Crystal & Space group & System & measured & Method & Remark & Result \\
\hline
Mg2Cd3S4Se & Imm2 & - & - & GGA-PBEsol & - & static relative permittivity 8.5 \\
ordered ZnS$_{0.8}$Se$_{0.2}$ & I-4 & - & - & Stillinger-Weber (force field) & without LO-TO splitting & ω$_{max}$(Γ) 460 1/cm \\
YTaSbO & P4/nmm & - & - & HSE & - & N(E) within ~0.2 eV of E$_{F}$ 0.541 states/eV per atom \\
ordered Zr$_{0.25}$Ti$_{0.75}$S$_{2}$ & R-3m & - & - & HSE & - & average volume per atom 20.7 A^3/atom \\
Sr4H5F3 & P-43m & - & - & EV93 & - & conduction-band effective mass 1.15 m_0 \\
YVN2 & R-3m & on the lattice of YTaN2 & - & GGA-PBEsol & - & basal-plane resistivity scaling figure of merit (ρ$_{0λ}$) 12.87 10⁻¹⁶ Ω m²; ρ$_{0}$ × λ (∥ c) 18.39 10⁻¹⁶ Ω m² \\
YVO4 & I41/amd & +4.5% shear strain between [001] and [100] & unstrained YVO4 (I41/amd): highest zone-centre phonon 891.1 cm⁻¹ (Raman) & GGA-PBEsol & without LO-TO splitting & ω$_{max}$(Γ) 905 1/cm \\
Mg$_{2}$TaN$_{3}$ & C2/c & - & - & r²SCAN & without LO-TO splitting & ω$_{max}$(Γ) 813 1/cm \\